DFT results

formula & symmetry & functional & bulk modulus B0 [GPa] & measured \\
\hline
Y2AlRh2F15 & R-3c & r²SCAN & 26 & - \\
RbY3Hf2O9 & P21/m & r²SCAN+rVV10 & 133 & - \\
LaCoGe & P4/nmm & r²SCAN & 63 & - \\
Cu4In3Si4BS16 & P-4 & r²SCAN & 50 & - \\
W2Be17 & R-3m & r²SCAN+rVV10 & 157 & - \\
Cu3B7O12 & F-43c & r²SCAN+U & 108 & - \\
Mg5V4O9 & P-31m & r²SCAN & 177 & - \\
Cs2Rb2Ge4Ta2O15 & C2 & r²SCAN & 51 & - \\
La2YThN4 & P2/c & r²SCAN & 152 & - \\
copper aluminum ditelluride (CuAlTe2) & Pna21 & r²SCAN+rVV10 & 58 & - \\
CaPbScTaO6 & R3 & r²SCAN & 145 & - \\
LiY2SbO6 & R3 & r²SCAN & 130 & - \\
RhTi3Se6 & R-3 & r²SCAN & 73 & - \\
Sr3Ga3Ge2NbO14 & P321 & PBEsol & 97 & - \\
Zn2Sn3Ta2O13 & P-1 & r²SCAN & 184 & - \\
BiMg7AlTe7 & R3m & r²SCAN+rVV10 & 38 & - \\
RbKHfO2(O2) & Pca21 & r²SCAN & 46 & - \\
Be2B2O5 & Fdd2 & r²SCAN & 138 & - \\
K7AsTeS & P63mc & r²SCAN+rVV10 & 16 & - \\
LaPd3Si & P4mm & PBEsol & 131 & - \\
CeOs2 & Fd-3m & r²SCAN & 220 & - \\
WAl4 & Cm & r²SCAN & 126 & - \\
monoclinic Cu6Sn5 & - & r²SCAN & 94 & bulk modulus 84.4 GPa (ultrasonic pulse-echo) \\
NaCdInI2Br2 & Pnma & r²SCAN & 17 & - \\
Cd2TeSe & R3m & r²SCAN+rVV10 & 47 & - \\
NdMn6Ge6 & P6/mmm & r²SCAN & 120 & - \\
Mn3FeTa2N6 & P21 & r²SCAN & 127 & - \\
Li2V7Si4S16 & P1 & r²SCAN+rVV10 & 65 & - \\
SmRuGe & I4/mmm & r²SCAN & 91 & - \\
SrCuN & Pnma & r²SCAN & 74 & - \\
HfMo & Pm-3m & r²SCAN & 168 & - \\
PtCd4 & Im-3m & r²SCAN & 75 & - \\